Simulation summary

Calculations on CuLaO₃ (Pm3̄m) with r²SCAN+rVV10 yield a volume of 11.2 Å³ per atom. In experiments on CuLaO3 (P4/mmm), the volume is 11.59 Å³/atom (diffraction).
Calculations on Ga2SiS5 (Imm2) with r²SCAN yield a density of 3.12 g/cm³ and an energy above competing phases of 32 meV/atom.
Calculations on CdSb₂Br₂ (R3̄m) (start: r²SCAN) with G0W0 from r²SCAN yield a least direct gap by G0W0 from r2SCAN of 1.42 eV and an excess of the least direct gap over the band gap by G0W0 from r2SCAN of 0.00 eV.
With r²SCAN+rVV10, we obtain for ZnTe (F4̄3m) a density of 5.70 g/cm³, an energy above competing phases of -363 meV/atom and a cohesive energy of 2.63 eV/atom. As measured, ZnTe (F-43m) has a density of 5645 kg/m³ (sphalerite) and a cohesive energy of 2.25 eV per atom (298 K).
With r²SCAN+D4, we obtain for AgI (P6̄m2) a magnetic moment of 0.00 μB per atom.
With PBEsol, we obtain for PdBeF₄ (I4̄) (temperature: 300) a share of the heat-carrying phonons' scattering that is by four-phonon collisions at 300 K by the Boltzmann equation in PBEsol of 12 % and a free path beyond which half of the heat is carried at 300 K by the Boltzmann equation in PBEsol of 23.8 nm.
Calculations on Al₃Ti₂Li (Cmmm) with r²SCAN yield a volume of 15.8 Å³ per atom.
With r²SCAN+rVV10, we obtain for Be₃B (Cmcm) a volume of 7.9 Å³ per atom.
With r²SCAN, we obtain for VBiO₄ (P4/nbm) a calculated band gap of 1.64 eV.
With r²SCAN+rVV10, we obtain for SnCs₂Ge₃O₉ (P6₃/m) a formation energy of -2.00 eV per atom.
With r²SCAN, we obtain for Tc₂MoSi (Fm3̄m) a magnetic moment of 0.00 μB per atom.
With r²SCAN, we obtain for MoScC₂ (Pmmn) a density of 6.13 g/cm³, a cohesive energy of 6.69 eV/atom and a states at Fermi level of 0.518 per eV per atom.
With r²SCAN, for the best-conducting or the mean polarisation, we obtain for Ga₃Pt₅ (Cmmm) (remark: above a zero of ε1 at 1.45 eV that is too damped to count) an energy of the lowest plasmon for the best-conducting or the mean polarisation of 16.21 eV.
With r²SCAN+rVV10, we obtain for ordered In₀.₇₅Al₀.₂₅Se (R3m) a volume of 28.3 Å³ per atom.
Calculations on PdCu₂Ge (Cmmm) with a learned potential, on a structure that the potential relaxed and DFT didn't yield a volume by a learned potential, on a structure that it relaxed and DFT didn't of 13.93 Å³ per atom, a formation energy by a learned potential, on a structure that it relaxed and DFT didn't of -0.084 eV per atom and an energy above rivals by a learned potential, on a structure that it relaxed and DFT didn't of 168 meV per atom.
With BSE on r²SCAN, we obtain for BeCH4Br2 (Ama2) a linear dichroism of the Be K edge of 9.8 Mb and a depth of the Be K edge's first peak under the conduction band by the Bethe-Salpeter equation of 3.2 eV.
With r²SCAN+D4, we obtain for Bi₂O₂Se (I4/mmm) a volume of 18.4 Å³ per atom. As measured, it has a volume of 18.49 Å³/atom (diffraction).
Calculations on defect chalcopyrite Ga₂HgTe₄ with HSE06 with spin-orbit coupling yield a calculated band gap of 1.21 eV.
With r²SCAN, we obtain for Zn₄MgSrP₄ (P3̄m1) an electronic permittivity of 10.09, a lowest optical vibration at Γ of 55 cm⁻¹, a highest vibration at Γ, with the longitudinal shift of 334 cm⁻¹ and a mean frequency of the polar vibrations of 147 cm⁻¹.
Calculations on YAlC (Cmcm) with r²SCAN yield a phonon-limited resistivity at 300 K along the best direction in r2SCAN of 14.40 μΩ cm.
Calculations on In₂Bi₂Te₂Se₃ (R3̄m) with r²SCAN+rVV10 yield a magnetic moment of 0.00 μB per atom.
Calculations on NbTiLuO₆ (P3) with r²SCAN (remark: without LO-TO splitting) yield a highest zone-center phonon of 755 cm⁻¹.
With Boltzmann equation in PET-MAD, on a structure that the potential relaxed and DFT didn't, we obtain for Au₂PdO₄ (I4₁/a) (temperature: 300) a mean lattice thermal conductivity at 300 K by the Boltzmann equation in a learned potential of 25.42 W/(m K), a lattice thermal conductivity in its best direction at 300 K by the Boltzmann equation in a learned potential of 28.34 W/(m K), a lattice thermal conductivity in its worst direction at 300 K by the Boltzmann equation in a learned potential of 19.6 W/(m K), a ratio of the best direction's lattice thermal conductivity to the worst's at 300 K by the Boltzmann equation in a learned potential of 1.45, a mean lattice thermal conductivity with one isotope of each element at 300 K by the Boltzmann equation in a learned potential of 26.13 W/(m K) and a mean width of the phonons, as a share of their frequency, at 300 K by the Boltzmann equation in a learned potential of 0.5 %.
Calculations on Os₄CaCsP₄ (P4/mmm) with PET-OMAD, quasi-harmonic to first order (on a structure that the potential relaxed and DFT didn't) yield a mean linear thermal expansion at 300 K by a learned potential of 11.3 10⁻⁶/K, a mean Grüneisen parameter at 300 K by a learned potential of 1.11, a thermal expansion along a at 300 K by a learned potential of 7.3 10⁻⁶/K, a thermal expansion along b at 300 K by a learned potential of 7.3 10⁻⁶/K and a thermal expansion along c at 300 K by a learned potential of 19.3 10⁻⁶/K.
Calculations on Sm3AuSnS7 (P63) with r²SCAN, of the electrons alone, at long wavelengths yield a refractive index of 2.728 and a birefringence of 0.045.
With r²SCAN, we obtain for PdRaAs (P6₃/mmc) a density of 8.15 g/cm³, an energy above competing phases of 10 meV/atom, a cohesive energy of 3.76 eV/atom and a states at Fermi level of 0.61 per eV per atom.
Calculations on FeBaNaH₇ (Pmn2₁) with PBEsol yield a largest longitudinal piezoelectric stress coefficient of 0.26 C/m² and a hydrostatic piezoelectric coefficient of 1.3 pC/N.
With PBEsol, Reuss's bound at 300 K, we obtain for SnThTl₂Te₄ (C2/m) a Reuss bulk modulus at 300 K by PBEsol of 30 GPa.
With r²SCAN, we obtain for In₇Mo₂C (P3̄m1) a volume of 21.1 Å³ per atom.
Calculations on CdMg₂ (I4/mmm) with r²SCAN yield a mean ε2 of the transitions between bands from 800 to 2500 nm of 51.9, a mean absorption of a small sphere in water from 700 to 1350 nm of 1.5 μm² per μm³ and a mean absorption of a small sphere in water from 400 to 700 nm of 4.9 μm² per μm³.
Calculations on GaCsOBr₂ (P4̄) with HSE06 yield a calculated band gap of 4.86 eV.
With r²SCAN, for the best-conducting or the mean polarisation, we obtain for YCaS₂ (R3̄m) a photon energy at which transitions between bands give an ε2 of 1 for the best-conducting or the mean polarisation of 1.00 eV and an energy of the lowest plasmon for the best-conducting or the mean polarisation of 2.22 eV.